## monoclinic FeAgRb4F8 in No. 12, +2% strain along the [010] axis, no transverse cell relaxation
DFT-PBEsol results
remark: not the ground state
largest single-site spin moment (m_max): 3.697 μ_B
strain energy Es: 1.640 meV per atom
uniaxial stress σ (positive in tension): 1.367 GPa

## YFeO3 in P63/mmc, +4.5% biaxial strain in the (0001) plane
hybrid DFT (HSE06) results
remark: not the ground state
largest single-site spin moment (m_max): 4.193 μ_B

## Cs2In2Mn2O7 in P-31m
DFT (r2SCAN) results
largest single-site spin moment (m_max): 3.880 μ_B

## Rb2MnSe2 in Ibam, +2.4% biaxial strain in the (100) plane
DFT-PBE results
largest single-site spin moment (m_max): 4.194 μ_B
strain energy Es: 3.837 meV per atom
avg. in-plane stress (+ = tension): 0.715 GPa

## monoclinic CrTi2Hf3N6 in No. 6
HSEsol results
largest single-site spin moment (m_max): 2.504 μ_B

## monoclinic NbFe4Li3O8 in No. 12
PBE+U results
largest single-site spin moment (m_max): 3.730 μ_B

## trigonal FeLaO3 in No. 164
DFT-PBEsol results
largest single-site spin moment (m_max): 3.908 μ_B
measured: FeLaO3 (Pnma): ordered moment 4 μB (for Fe, 290 K, neutron powder diffraction)

## K2Fe3Ge5O14 in P-1
PBE+U results
largest single-site spin moment (m_max): 3.740 μ_B

## Ti3VO8 in Cmmm, +2.4% biaxial strain in the (100) plane
DFT-PBEsol results
largest single-site spin moment (m_max): 0.848 μ_B
strain energy Es: 19.94 meV per atom
avg. in-plane stress (+ = tension): 12.77 GPa

## orthorhombic Al2RuLa3O9 in No. 65
DFT (LDA) results
remark: doubtful
largest single-site spin moment (m_max): 0.000 μ_B

## orthorhombic Co4Cr3B7 in No. 63
DFT-PBE results
largest single-site spin moment (m_max): 1.750 μ_B

## HfNi2 in Fd-3m, on the lattice of HfW2
DFT-PBE results
largest single-site spin moment (m_max): 0.000 μ_B